{"compound": "PbSnSr3Li4N6", "space_group": "Cm, no. 8", "system": "lattice fixed to that of Li4Sr3SnGeN6", "method": "DD-r²SCANH", "computed electronic band gap [eV]": 2.74}
{"compound": "Mg2CaBa", "space_group": "C2/m, no. 12", "method": "HSE06", "computed electronic band gap [eV]": 0.00}
{"compound": "Mo5Ta", "space_group": "Cmmm, no. 65", "system": "P = 5 GPa", "method": "HSE06", "computed electronic band gap [eV]": 0.00}
{"compound": "AlZr2", "space_group": "I4/mcm, no. 140", "system": "+1.5% [100] uniaxial strain", "method": "WC", "computed electronic band gap [eV]": 0.00, "lab value": "unstrained AlZr2 (phase not stated): band gap 0 eV (metallic, no gap)"}
{"compound": "Ca4SeTe3", "space_group": "Cmmm, no. 65", "system": "+3% [010] uniaxial strain", "method": "HSE06", "computed electronic band gap [eV]": 2.39}
{"compound": "Bi2Ca2Sr2S", "space_group": "I4/mmm, no. 139", "system": "-3% [001] uniaxial strain", "method": "mBJ", "computed electronic band gap [eV]": 1.10}
{"compound": "AlInSb2", "space_group": "P3m1, no. 156", "method": "HSE12s", "computed electronic band gap [eV]": 1.06}
{"compound": "Ca3SiO", "space_group": "Imma, no. 74", "system": "-2% (001) biaxial strain", "method": "SCAN0", "computed electronic band gap [eV]": 1.19, "lab value": "unstrained Ca3SiO (Imma): band gap 0.87 eV (powder, diffuse reflectance)"}
{"compound": "TaMg2N3", "space_group": "Cmc2_1, no. 36", "method": "DD-r²SCANH", "computed electronic band gap [eV]": 4.84}
{"compound": "fluorite-type Sn2Pt", "system": "+2% (111) biaxial strain", "method": "HSE06", "computed electronic band gap [eV]": 0.00}
{"compound": "BiSn6Au3Sb2", "space_group": "C2/m, no. 12", "system": "+1.5% [001] uniaxial strain", "method": "GGA-PBEsol", "computed electronic band gap [eV]": 0.00}
{"compound": "MgCd3S4", "space_group": "P-43m", "system": "-0.8% biaxial strain in the (001) plane", "method": "DD-PBE0", "computed electronic band gap [eV]": 2.97}
{"compound": "PtTeSe", "space_group": "P2/m", "method": "HSE06+D3(BJ)", "computed electronic band gap [eV]": 0.00}
{"compound": "SnAlAg2Ba", "space_group": "Imm2, no. 44", "method": "HSE06", "computed electronic band gap [eV]": 0.00}
{"compound": "MoTi2Nb2Ta", "space_group": "Cmmm, no. 65", "method": "HSE06", "computed electronic band gap [eV]": 0.00}
{"compound": "SrO3", "space_group": "Aea2, no. 41", "system": "+3% shear deformation between [100] and [010]", "method": "HSE06", "computed electronic band gap [eV]": 4.42}
{"compound": "W2PbSnS8", "space_group": "P1, no. 1", "method": "rVV10", "computed electronic band gap [eV]": 0.00}
{"compound": "Zr3N4 (zirconium(IV) nitride)", "space_group": "R-3m, no. 166", "system": "-0.8% (0001) biaxial strain", "method": "GGA-PBEsol", "computed electronic band gap [eV]": 0.91, "lab value": "unstrained Zr3N4 (cubic Th3P4 type, I-43d): band gap 1.6 eV (direct; spectroscopy combined with theory, soft X-ray spectroscopy)"}
{"compound": "AuCuGa2O4", "space_group": "P-6m2", "system": "on the lattice of AgCuGa2O4", "method": "WC", "computed electronic band gap [eV]": 0.24}
{"compound": "CuRuMo3Nb3", "space_group": "Pmm2, no. 25", "method": "HSE06", "computed electronic band gap [eV]": 0.00}
{"compound": "GaAsS3Se", "space_group": "P1", "method": "HSE06", "computed electronic band gap [eV]": 2.46}
{"compound": "CdRbSbBr3Cl3", "space_group": "P1, no. 1", "method": "HSE06", "computed electronic band gap [eV]": 3.97}
{"compound": "Mg3Sc2Au2Zn", "space_group": "P-4m2", "method": "BLYP", "computed electronic band gap [eV]": 0.00}
{"compound": "Bi2SrO4", "space_group": "C2/m, no. 12", "system": "+2% [001] uniaxial strain", "method": "MS-PBEl", "computed electronic band gap [eV]": 2.84}
{"compound": "Mo3Se3S2Te", "space_group": "P1, no. 1", "system": "lattice fixed to that of Hf3Se3S2Te", "method": "rVV10", "computed electronic band gap [eV]": 0.33}
{"compound": "HgCd3STe3", "space_group": "P3m1, no. 156", "system": "-1.5% [11-20] uniaxial strain", "method": "SOGGA11-X", "computed electronic band gap [eV]": 2.05}
{"compound": "Cd4Hg3S6Se", "space_group": "R3m", "method": "r²SCAN+SOC", "remark": "doubtful: the gap is so narrow that the bands may be crossed or inverted", "computed electronic band gap [eV]": 0.08}
{"compound": "Ga2In2NSb3", "space_group": "P3m1, no. 156", "system": "+1.2% shear deformation between [11-20] and [0001]", "method": "HSE06", "computed electronic band gap [eV]": 0.00}
{"compound": "Pt4LaCa", "space_group": "F-43m, no. 216", "method": "HSE03", "computed electronic band gap [eV]": 0.00}
{"compound": "Ca3WO6 (tricalcium tungstate)", "space_group": "C2/m, no. 12", "system": "-3% [100] uniaxial strain", "method": "N12-SX", "computed electronic band gap [eV]": 4.81, "lab value": "unstrained Ca3WO6 (P21/c): band gap 3.6 eV (powder, diffuse reflectance)"}
{"compound": "Li3Cs2At5", "space_group": "C2/m, no. 12", "system": "+2.4% (100) biaxial strain", "method": "HSE06", "computed electronic band gap [eV]": 3.73}
{"compound": "Hg4CdSeTe4", "space_group": "R3m, no. 160", "system": "+4.5% (11-20) biaxial strain", "method": "SOGGA11", "remark": "doubtful: so small a gap may close between the k-points", "computed electronic band gap [eV]": 0.09}